Calculated properties

As measured, C (graphene, P63/mmc) has a work function of 4.6 eV (monolayer). Calculations on a 2D sheet of 2H graphite (C) (2 layers) with LAK (remark: doubtful) yield an E_vac − E_F of 4.27 eV. In the lab, GaAs (F-43m) shows an electron affinity of 4.07 eV (300 K). With DFT (PBEsol), we obtain for the (10-10) 2H-GaAs surface (13.8 Å film) an electron affinity (EA) of 4.08 eV.